Calculated properties

DFT-PBE predicts that La₂GaAlO₆ [P4/mmm, tetragonal] has a mean atomic volume of 11.6 Å³/atom.

DFT-PBE gives Y₂OTe₂ [P-6m2, hexagonal] a second-order elastic constant C13 of 18.92 GPa, a second-order elastic constant C33 of 163.0 GPa, a second-order elastic constant C44 of 9.38 GPa, a Poisson's ratio (Hill) of 0.340, a longitudinal sound speed in the polycrystalline material of 4.035 km s⁻¹ and a transverse elastic wave velocity in the polycrystal of 1.985 km s⁻¹.

MACE-MPA-0 (machine-learned potential) gives VWC [Pmn2₁, orthorhombic] (uniaxial strain ε = +0.8% along [100]) a strain energy Es of 0.743 meV per atom and a stress along the uniaxial loading direction (positive for tension) of 2.630 GPa.

PBE+D3(BJ) predicts that bismuth [Fmmm, orthorhombic] has a D_calc of 10.62 g/cm³, a mean nearest-neighbour (NN) spacing of 3.094 Å, a unit-cell edge length a of 4.505 Å, a b lattice parameter of 4.661 Å, a unit cell dimension c of 12.45 Å and a Bi-site bond length averaged over the 3 nearest neighbours of 3.192 Å. When Bi (A7, R-3m) is measured, the density is 9.8 g/cm³ (293 K).

DFT-PBE predicts that Hg3S2Te [P3m1] has a second-order elastic constant C44 of 11.41 GPa, a Poisson's ratio (Hill) of 0.358, a longitudinal sound speed in the polycrystalline material of 2.865 km s⁻¹, a transverse elastic wave velocity in the polycrystal of 1.346 km s⁻¹ and a θD from elastic constants of 145.1 K.

DFT-PBEsol gives Mg4Zn3O7 [R-3m] (R-3m order with 43% unlike pairs) a unit-cell edge length a of 3.003 Å, a unit cell dimension c of 51.17 Å, a D_calc of 5.055 g/cm³ and a mean nearest-neighbour (NN) spacing of 2.109 Å.

HSE06@PBE predicts that Mg₂SnGeN₄ [Pc, monoclinic] (uniaxial strain ε = -2% along [001]) has a computed minimum vertical band gap of 3.004 eV.

MACE-MPA-0 (machine-learned potential) gives AgCu₂Au [P3m1, trigonal] a second-order elastic constant C44 of 26.88 GPa, a Poisson's ratio (Hill) of 0.371, a longitudinal sound speed in the polycrystalline material of 3.658 km s⁻¹, a transverse elastic wave velocity in the polycrystal of 1.657 km s⁻¹ and a θD from elastic constants of 223.9 K.

DFT-PBEsol predicts that Hf₂ZrTiO₈ [P2, monoclinic] (uniaxial strain ε = +1.6% along [001]) has a mean atomic volume of 13.4 Å³/atom.

DFT-PBEsol predicts that BiIn₃O₆ [R3, rhombohedral] has a mean atomic volume of 13.6 Å³/atom.

DFT-r2SCAN gives AgCrSi₂O₆ [C2/c, monoclinic] a total magnetic moment per atom of 0.30 μB per atom.

PBE+D3(BJ) gives InGa3Se4 [P3m1] (-0.5% biaxial strain in the (0001) plane) (remark: without LO-TO splitting) a maximum zone-center phonon frequency (no LO-TO splitting) of 299 1/cm.

PET-OMAD-S (machine-learned potential) predicts that Li2AuAgSn2 [P-6m2] (-1% biaxial strain in the (0001) plane) has a mean atomic volume of 18.7 Å³/atom.

DFT-PBE gives ScGaO₃ [R32, rhombohedral] (-1% isotropic strain within the (0001) plane) a strain component in the direction normal to (0001) of 0.865 %.

SevenNet-0 (machine-learned potential) gives In₂PAs [R3m, rhombohedral] a B0 of 50 GPa.

PET-OMat-S (machine-learned potential) gives nickel arsenide [Fm-3m, cubic] an energy difference ΔE with respect to the P63/mmc phase of 255.7 meV per atom.

DFT (LDA) predicts that GaAlAsSb [R3m, rhombohedral] (+1.6% isotropic strain within the (0001) plane) has a strain energy Es of 4.950 meV per atom and a mean in-plane stress σ∥ (positive = tensile) of 1.996 GPa.

SevenNet-l3i5 (machine-learned potential) predicts that Sr₂SnRuO₆ [I4/m, tetragonal] has a ΔEf of -1.95 eV atom⁻¹.

DFT-r2SCAN gives Ga2Al3P4As [R3m] a computed minimum vertical band gap of 2.062 eV.

PBE+rVV10L predicts that TiSnS₄ [Imma, orthorhombic] (remark: doubtful: it includes the strain energy of another functional's geometry) has a ΔEf of -0.85 eV atom⁻¹.

DFT-PBEsol predicts that CdZnS₂ [P3m1, trigonal] has a mean atomic volume of 22.2 Å³/atom.

DFT-PBE gives Mg₁₇La₂ [P6₃/mmc, hexagonal] ((11-20) in-plane biaxial strain of -3%, no out-of-plane cell relaxation) a DOS near EF (about ±0.4 eV) of 0.445 states/eV per atom, a strain energy Es of 14.29 meV per atom and a mean in-plane stress σ∥ (positive = tensile) of -3.290 GPa.

DFT-PBE predicts that Li2MnV3O8 [R3m] (-1.5% uniaxial strain along [0001], other dimensions held) has a total magnetic moment per atom of 0.57 μB per atom.

PBE0@PBE gives a sheet of BiSbSeTe2 (remark: doubtful: the step to a band edge, which was taken from another method's bands, may not hold here) a computed energy gap of 1.63 eV.

DFT-PBE predicts that Zn₄P₂S [P4/mmm, tetragonal] has a unit-cell edge length a of 5.043 Å, a unit cell dimension c of 4.982 Å, a D_calc of 4.659 g/cm³ and a mean nearest-neighbour (NN) spacing of 2.495 Å.

DFT-PBE gives Pb2Zr2Ni3O8 [I4/mmm] (remark: doubtful: it includes the strain energy of another functional's geometry) a ΔEf of -1.55 eV atom⁻¹.

DFT-PBE predicts that CaHI [P63/mmc] has a mean atomic volume of 22.7 Å³/atom. Experimentally, CaHI (P4/nmm) has a volume of 24.70 Å³/atom (diffraction).

DFT (LDA) gives cubic perovskite YAlO3 [Pm-3m] a mean atomic volume of 9.6 Å³/atom. Measurements on YAlO3 (P63/mmc) find a volume of 12.34 Å³/atom (diffraction).

Stillinger-Weber (force field) predicts that Hg₃Zn₂S₃Se₂ [Cm, monoclinic] has a Voigt–Reuss–Hill shear modulus of 22.07 GPa, a Young's modulus (Voigt–Reuss–Hill average) of 59.60 GPa, a Poisson's ratio (Hill) of 0.350, a longitudinal sound speed in the polycrystalline material of 3.744 km s⁻¹, a transverse elastic wave velocity in the polycrystal of 1.798 km s⁻¹ and a θD from elastic constants of 208.7 K.

DFT-PBE gives SiMo [Pm-3m, cubic] a DOS near EF (about ±0.2 eV) of 1.152 states/eV per atom and an average vF of 4.421 10⁵ m/s.

LAK gives double perovskite strontium copper tellurate a total magnetic moment per atom of 0.10 μB per atom.

DFT-PBEsol predicts that GeSi₇C₇Sn [P3m1, trigonal] (uniaxial strain ε = -0.5% along [0001]) has a mean atomic volume of 11.9 Å³/atom.